Computed values

| Compound | Symmetry | Method | Atomic volume [Å³/atom] | experimental value |
|---|---|---|---|---|
| NdScGe | I4/mmm, #139 | r2SCAN meta-GGA | 24.8 | - |
| SnS2 | R-3m | r2SCAN+rVV10 | 23.3 | - |
| Mn2FeTaO6 | R3, #146 | r2SCAN+U | 11.3 | - |
| ScVO2(SO3)2 | P21/c, #14 | HSE06 hybrid DFT | 14.2 | - |
| HgTi5S8 | C2/m, #12 | r2SCAN+rVV10 | 18.7 | - |
| Sc2Ti2N3 | C2/m | r2SCAN meta-GGA | 12.0 | - |
| Cu3AsSe4 | I-42m, #121 | r2SCAN meta-GGA | 21.4 | - |
| Ti2PtN | Cmcm, #63 | r2SCAN meta-GGA | 12.6 | - |
| olivine-type Cd2GeO4 | Pnma, #62 | r2SCAN meta-GGA | 13.8 | volume = 13.54 Å³/atom (diffraction) |
| Fe6RhGe | P4/mmm, #123 | r2SCAN meta-GGA | 12.6 | - |
| CdZn4S5 | I-4 | r2SCAN meta-GGA | 20.6 | - |
| SrSn3Se4 | Pm, #6 | r2SCAN+rVV10 | 27.7 | - |
| Ag2CdSnSe2S2 | C2, #5 | r2SCAN meta-GGA | 26.2 | - |
| tetragonal β-Bi2O3 | - | r2SCAN+rVV10 | 16.7 | volume = 16.91 Å³/atom (diffraction) |
| orthorhombic perovskite SrRhO3 | - | r2SCAN meta-GGA | 12.1 | - |
| Hf6N5 | C2/m, #12 | r2SCAN meta-GGA | 12.6 | - |
| Cu2HgSiSeS3 | Pmn21, #31 | HSE06 hybrid DFT | 20.3 | - |
| Hg3SeS2 | Cc | r2SCAN meta-GGA | 27.2 | - |
| FeZn | P4/mmm, #123 | r2SCAN meta-GGA | 12.5 | - |
| La2MnTiO6 | P21/c | r2SCAN+U | 12.8 | - |
| AuAlSiO4 | R3c, #161 | r2SCAN meta-GGA | 17.9 | - |
| Mg3TaIr4 | Im-3m, #229 | r2SCAN meta-GGA | 14.9 | - |
| SrCuSn2 | Cmcm, #63 | r2SCAN meta-GGA | 25.5 | volume = 25.24 Å³/atom (diffraction) |
| CrTi3Te6 | C2/m, #12 | r2SCAN meta-GGA | 26.4 | - |
| Sr18Ni13O42 | P1, #1 | r2SCAN+U | 12.7 | - |
| AuAsS | Pca21, #29 | r2SCAN+D4 | 22.1 | - |
| Ca4CoO6 | R-3c | r2SCAN+U | 12.1 | - |
| Cu(IO3)2 | P21, #4 | r2SCAN+U+rVV10 | 14.1 | - |
| RbCuO2 | Cmcm | r2SCAN meta-GGA | 19.6 | volume = 19.50 Å³/atom (diffraction) |
| orthorhombic LaInO3 | - | r2SCAN meta-GGA | 14.1 | volume = 13.97 Å³/atom (295 K, diffraction) |
| SrPtGe | P213, #198 | r2SCAN meta-GGA | 24.2 | - |
| Hg2Zn2Te3Se | C2 | r2SCAN+rVV10 | 29.7 | - |